Simulation summary

With r²SCAN, we obtain for BiInTe in Pnma, #62 an elastic shear modulus of 13 GPa and a modulus of elasticity in tension of 32 GPa. With HSE06, we obtain for BiInS3 in P2_1/m, #11 a calculated band gap of 1.96 eV. When BiInS3 (Pnma) is measured, the band gap is 1.3 eV (film, 500 nm, optical absorption).